Computed values

PBE gives ordered CoGe0.25Si0.75 (space group R3, no. 146) (uniaxially strained by +1% along [11-20]) a calculated band gap of 0.0 eV.
PBE predicts that Al2NP (space group Pmc21, no. 26) (remark: doubtful) has a mean electronic relative permittivity of 7.599 and a long-wavelength refractive index (mean over directions) of 2.757.
vdW-DF predicts that ordered CuIn0.5Ga0.5Se2 (space group I-4, no. 82) (uniaxially strained by +3% along [001]) has an energy relative to the unstrained cell of 2.471 meV/atom and a uniaxial stress, positive in tension of 1.011 GPa.
PBEsol gives wurtzite AlSb (-4.5% biaxial (0001) strain at constant perpendicular cell length) a lowest optical phonon at the zone centre (negative if imaginary) of 32.96 cm⁻¹, a mean electronic relative permittivity of 11.35 and a long-wavelength refractive index (mean over directions) of 3.369. When unstrained AlSb (F-43m) is measured, the electronic permittivity is 10.3 (286 K) and the refractive index is 3.5 (at the band-gap photon energy).
CHGNet 0.3.0 (machine-learned potential) gives SrZnO2 (space group P3m1, no. 156) (under an applied pressure of 0.5 GPa) a shear modulus (Hill average) of 14.60 GPa, a Young's modulus (Hill average) of 41.39 GPa, an elastic constant C11 of 95.62 GPa, an elastic constant C12 of 72.34 GPa, an elastic constant C13 of 74.63 GPa and an elastic constant C33 of 126.4 GPa.
revPBE predicts that Ga2AlN3 (space group P3m1, no. 156) (uniaxially strained by +0.8% along [0001]) has an energy relative to the unstrained cell of 0.793 meV/atom and a uniaxial stress, positive in tension of 2.754 GPa.
PBE gives Sn4CSi3 (space group Pmm2, no. 25) a volume of 25 Å³ per atom.
r2SCAN predicts that Cs2KYF6 (space group Fm-3m, no. 225) has a volume of 21 Å³ per atom. In experiments on it, the volume is 21.06 Å³/atom (diffraction).